{"formula": "Ga3As2Sb", "sg": "I-4m2", "case": "on the lattice of Al3As2Sb", "xc": "PBEsol", "bulk modulus B_0 [GPa]": 62}
{"formula": "SnTaGe2", "sg": "P3m1", "xc": "PET-OMAD-S (machine-learned potential)", "bulk modulus B_0 [GPa]": 55}
{"formula": "Li2InPb", "sg": "Fm-3m", "xc": "PBEsol", "bulk modulus B_0 [GPa]": 38}
{"formula": "L12 NiPt3", "sg": "Pm-3m", "xc": "PBEsol", "bulk modulus B_0 [GPa]": 271}
{"formula": "Sr2HfZrO6", "sg": "P4/mmm", "case": "at the lattice parameters of Ba2HfZrO6", "xc": "PBEsol", "bulk modulus B_0 [GPa]": 145}
{"formula": "vanadium(IV) oxide(R)", "xc": "LDA", "bulk modulus B_0 [GPa]": 278, "experiment": "VO2 (monoclinic M1, P21/c): bulk modulus 213 GPa (300 K, high-pressure powder XRD)"}
{"formula": "MoRu", "sg": "P4/mmm", "xc": "PET-OMat-S (machine-learned potential)", "bulk modulus B_0 [GPa]": 261}
{"formula": "ordered Ge0.5Si0.5O2", "sg": "Cmmm", "xc": "PBEsol", "bulk modulus B_0 [GPa]": 262}